DFT-r2SCAN predicts that monoclinic VCuTe2 in No. 11 has a formation energy of -0.41 eV/atom.
optB86b-vdW gives Cs2AgAuS2 in Ama2 (remark: doubtful: the gap is so narrow that the bands may be crossed or inverted) a calculated band gap of 0.07 eV.
DFT-PBEsol predicts that trigonal HgMn3Se3Te in No. 156 (spin-unpolarized) has a calculated band gap of 0.00 eV.
vdW-DF2 gives Ba2Sr2SnS5 in P1 (P1 order with 56% unlike pairs) (remark: doubtful) a mean electron effective mass of 0.49 m_e.
optB88-vdW predicts that La2Ni2In in P4/mbm (+3.6% biaxial strain in the (100) plane) has a density of states within about 0.2 eV of the Fermi level of 0.776 states/eV per atom.
optB88-vdW+SOC predicts that cubic CoNi3S4 in No. 215 has a net magnetic moment of 0.17 μB/atom.
DFT-r2SCAN gives tetragonal Ti5Co4Al in No. 123 a density of 5.993 g/cm³, a mean distance to the nearest neighbour of 2.606 Å, a lattice constant a of 2.998 Å, a lattice constant c of 15.47 Å and a mean distance from the Co site to its 14 nearest neighbours of 2.773 Å.
DFT-r2SCAN gives CaZrPb2O6 in F-43m a median energy of the optical transitions of 6.600 eV.
PBEsol+DMFT gives cubic TiVCo4 in No. 216 a largest lasting moment of a d shell in the paramagnet of 0.852 μB, a largest instantaneous moment of a d shell of 2.144 μB and a mass enhancement of the quasiparticles of 1.592.
DFT (LDA) predicts that monoclinic C2H4P4 in No. 9 (pressurized to 3 GPa) has a hole mass (harmonic mean over directions) of 1.197 m_e.
SOGGA gives cubic Ni3AuSe in No. 221 a volume of 15.2 Å³/atom.
WC predicts that rhombohedral Cd6S5Te in No. 146 has a hole mass (harmonic mean over directions) of 0.322 m_e.
DFT-PBEsol gives rhombohedral W2ZnC in No. 166 a formation energy of 0.16 eV/atom.
DFT-PBEsol predicts that BiInO3 in Pna21 (remark: doubtful) has a hole mass (harmonic mean over directions) of 2.513 m_e.
HSE06+D3 predicts that triclinic C10H7F2NO3S in No. 2 has a calculated smallest direct gap of 4.227 eV.
DFT-PBEsol gives monoclinic KCoSe2 in No. 15 (remark: not the ground state) a mean distance from the Co site to its 4 nearest neighbours of 2.261 Å.
DFT-PBEsol gives orthorhombic Ga5N2P2As in No. 44 (+2% uniaxial deformation along [010], cell otherwise fixed) (remark: doubtful) a hole mass (harmonic mean over directions) of 0.115 m_e.
DFT-r2SCAN predicts that orthorhombic Ag2Cu2Al in No. 44 (-2% uniaxial strain parallel to [100]) has a calculated band gap of 0.00 eV.
DFT-r2SCAN predicts that Rb2PdNiH6 in P-3m1 has a calculated smallest direct gap of 0.199 eV.
DFT-r2SCAN predicts that In6S7 in P21/m (-1.6% uniaxial strain along [010]) has a volume of 23.3 Å³/atom. In the lab, unstrained In6S7 (P21/m) shows a volume of 22.86 Å³/atom (diffraction).
DFT-HSE06 predicts that orthorhombic Nb5Cd in No. 65 has a formation energy of 0.08 eV/atom.
DFT-PBEsol predicts that hexagonal Mg3Ni2PdGa3 in No. 174 (+1% uniaxial strain parallel to [11-20]) (remark: doubtful) has an energy relative to the unstrained cell of 0.439 meV/atom.
AM05 gives Cu2TlSe2 in I4/mmm (remark: doubtful: it includes the strain energy of another functional's geometry) a formation energy of -0.18 eV/atom. Measurements on it find a formation enthalpy of -118.6 kJ/mol (298 K, EMF of cells with a Cu+ solid electrolyte).
MS-B86bl gives UFeAs2 in P4/nmm (+1% uniaxial strain along [100]) a net magnetic moment of 0.16 μB/atom.